We ran r2SCAN on K$_5$Cu$_4$O$_9$ in Immm and found that its atomic volume is 17.8 Å^3/atom.
When CoBeB in P$\bar{6}$2m is calculated with r2SCAN, the atomic volume is 7.5 Å^3/atom.
When Ra2ScNbO6 in Amm2 is calculated with r2SCAN, the atomic volume is 14.8 Å^3/atom.
When Dy$_3$GaO$_6$ in Cmc2$_1$ is calculated with PBE, the atomic volume is 13.5 Å^3/atom. Experimentally, it has a volume of 13.43 Å³/atom (diffraction).
We ran r2SCAN on Ba2TaMoO6 in P-6m2 and found that its atomic volume is 14.7 Å^3/atom.
We ran r2SCAN on MgC2 in P42/mnm and found that its atomic volume is 12.7 Å^3/atom.
When Cs$_3$Sb in P6$_3$/mmc is calculated with r²SCAN+rVV10, the atomic volume is 53.8 Å^3/atom.
When RbCrBrCl2 in Ibam is calculated with r²SCAN+U+rVV10, the atomic volume is 25.9 Å^3/atom.
When Pb$_3$Br$_2$F$_4$ in I4/mmm is calculated with r2SCAN, the atomic volume is 20.8 Å^3/atom.
We ran r²SCAN+rVV10 on ordered Cs$_{0.75}$Li$_{0.25}$Cl in Amm2 and found that its atomic volume is 33.6 Å^3/atom.
We ran PBE on A15 Nb$_3$Pt in Pm$\bar{3}$n and found that its atomic volume is 17.5 Å^3/atom. In the lab, Nb3Pt (Pm-3n) shows a volume of 17.16 Å³/atom (diffraction).
We ran r²SCAN+rVV10 on Cu$_2$TlSb$_2$ in I4/mmm and found that its atomic volume is 22.4 Å^3/atom.
We ran r2SCAN on RhIrPt in I4mm and found that its atomic volume is 14.4 Å^3/atom.
We ran r2SCAN on NaScPt2 in Fm-3m and found that its atomic volume is 17.1 Å^3/atom.
When LaNiAs in I4$_1$md is calculated with r2SCAN, the atomic volume is 20.5 Å^3/atom.
We ran r2SCAN on DyFeGe$_2$ in P2$_1$/m and found that its atomic volume is 18.1 Å^3/atom.
We ran r2SCAN on Ta$_2$CoRu in Fm$\bar{3}$m and found that its atomic volume is 15.2 Å^3/atom.
We ran r²SCAN+U+rVV10 on Fe$_2$VO$_4$ in Imma and found that its atomic volume is 10.7 Å^3/atom.
When KCN in I4mm is calculated with r²SCAN+rVV10, the atomic volume is 21.6 Å^3/atom.
When Ba$_2$La$_3$As$_4$ in R$\bar{3}$m is calculated with r2SCAN, the atomic volume is 36.6 Å^3/atom.
When LaTiGe in P4/nmm is calculated with r2SCAN, the atomic volume is 23.9 Å^3/atom.
We ran PBE on TmPt$_2$Cd in Fm$\bar{3}$m and found that its atomic volume is 19.0 Å^3/atom.
When β-Li$_3$VO$_4$ is calculated with PBE, the atomic volume is 10.9 Å^3/atom. As measured, Li3VO4 (Pmn21) has a volume of 10.65 Å³/atom (diffraction).
We ran r2SCAN on K$_2$FeSe$_2$ in Ibam and found that its atomic volume is 29.0 Å^3/atom.